{"compound": "C₆H₄ClNO", "space_group": "P2₁, #4", "system": "P = 1.5 GPa", "method": "M06-HF", "theoretical minimum direct band gap [eV]": 9.161}
{"compound": "spinel ZnGa2O4", "space_group": "Fd-3m", "system": "+0.5% biaxial strain in the (001) plane", "method": "DFT (r2SCAN)", "theoretical minimum direct band gap [eV]": 3.326}
{"compound": "Pb₂B₂SiO₇", "space_group": "P-42₁m, #113", "system": "in the Ca₂B₂SiO₇ lattice", "method": "DD-r²SCANH", "theoretical minimum direct band gap [eV]": 5.474}
{"compound": "BaScGeF", "space_group": "P4/nmm, #129", "system": "in the BaAlGeF lattice", "method": "hybrid DFT (HSE06)", "remark": "doubtful", "theoretical minimum direct band gap [eV]": 0.498}
{"compound": "HfZrSeO5", "space_group": "Pm", "system": "-1.5% uniaxial strain along [010]", "method": "rev-vdW-DF2", "theoretical minimum direct band gap [eV]": 0.831}
{"compound": "Y2ScBiS6", "space_group": "C2/m", "method": "hybrid DFT (HSE06)", "theoretical minimum direct band gap [eV]": 1.497}
{"compound": "Li₂TeCl₆", "space_group": "P-31m, #162", "method": "HSE06+D3", "theoretical minimum direct band gap [eV]": 3.577}
{"compound": "NaO₂Cl", "space_group": "Cmcm, #63", "method": "hybrid DFT (HSE06)", "theoretical minimum direct band gap [eV]": 4.854}
{"compound": "ordered In₀.₂₅Al₀.₇₅P", "space_group": "Amm2, #38", "system": "-2% (100) biaxial strain", "method": "evGW0@PBEsol", "theoretical minimum direct band gap [eV]": 2.049}
{"compound": "wurtzite cadmium(II) selenide", "system": "+6.75% shear, axes [11-20] and [0001]", "method": "DFT (r2SCAN)", "theoretical minimum direct band gap [eV]": 0.995, "measured": "unstrained CdSe (wurtzite, P63mc): band gap = 1.73 eV"}
{"compound": "CdI2-type hafnium(IV) selenide", "system": "+1.5% [0001] uniaxial strain", "method": "r²SCAN+D3(BJ)", "theoretical minimum direct band gap [eV]": 1.788, "measured": "unstrained HfSe2 (1T, P-3m1): smallest direct gap = 2.02 eV (reflectivity)"}
{"compound": "HgPbF6", "space_group": "R-3", "system": "on the lattice of HgRhF6", "method": "r²SCAN+rVV10", "theoretical minimum direct band gap [eV]": 1.893}
{"compound": "BaAl₂TiO₆", "space_group": "R-3, #148", "system": "in the BaAl₂HfO₆ lattice", "method": "DD-r²SCANH", "theoretical minimum direct band gap [eV]": 6.064, "optical transition energy (median) [eV]": 11.87}
{"compound": "C₄H₅Br₃O₃", "space_group": "P-1, #2", "system": "P = 6 GPa", "method": "HSE06+D3", "theoretical minimum direct band gap [eV]": 4.590}
{"compound": "delafossite InAgO₂", "space_group": "R-3m, #166", "method": "HSE12s", "theoretical minimum direct band gap [eV]": 2.817, "measured": "smallest direct gap = 3.0 eV (3-layer polytype, powder, diffuse reflectance)"}
{"compound": "SiO₂ (silicon(IV) oxide)", "space_group": "Cc, #9", "method": "DD-RSH-CAM", "theoretical minimum direct band gap [eV]": 10.89, "measured": "SiO2 (P42/mnm): optical gap = 8.75 eV (single crystal, 290 K, optical absorption threshold)"}
{"compound": "MgCdTe2", "space_group": "Amm2", "system": "+3% uniaxial strain along [010], other dimensions held", "method": "DFT (r2SCAN)", "theoretical minimum direct band gap [eV]": 1.754}
{"compound": "GeClF₃", "space_group": "Cmc2₁, #36", "system": "P = 4 GPa", "method": "rVV10", "theoretical minimum direct band gap [eV]": 3.699}
{"compound": "SnPt₂S₃Se₃", "space_group": "P3m1, #156", "system": "-1.6% (0001) biaxial strain", "method": "HSE06+D3", "theoretical minimum direct band gap [eV]": 1.667, "orientationally averaged effective hole mass (harmonic average) [m_0]": 0.697, "strain energy per atom [meV atom⁻¹]": 6.914, "average in-plane stress (tensile positive) [GPa]": -3.219}
{"compound": "C₂Cl₃N", "space_group": "P2₁/c, #14", "system": "P = 1.5 GPa", "method": "rVV10", "theoretical minimum direct band gap [eV]": 3.972}
{"compound": "LiNbO3-type zinc tin trioxide", "system": "+3.6% [1-100] uniaxial strain", "method": "DFT (PBEsol)", "theoretical minimum direct band gap [eV]": 1.061, "measured": "unstrained ZnSnO3 (R3c): band gap = 3.4 eV"}
{"compound": "Sr3PbSn2O9", "space_group": "P-3m1", "method": "hybrid DFT (HSE06)", "theoretical minimum direct band gap [eV]": 2.248}
{"compound": "Ge₃As₂Sb", "space_group": "C2/m, #12", "system": "+1.5% (001) biaxial strain", "method": "HSE06+D3", "theoretical minimum direct band gap [eV]": 0.707, "strain energy per atom [meV atom⁻¹]": 2.768, "average in-plane stress (tensile positive) [GPa]": 1.258}
{"compound": "C₉H₆AuClN₃PS₃", "space_group": "P-1, #2", "system": "P = 2 GPa", "method": "HSE06+D3", "theoretical minimum direct band gap [eV]": 3.901, "orientationally averaged effective hole mass (harmonic average) [m_0]": 1.654}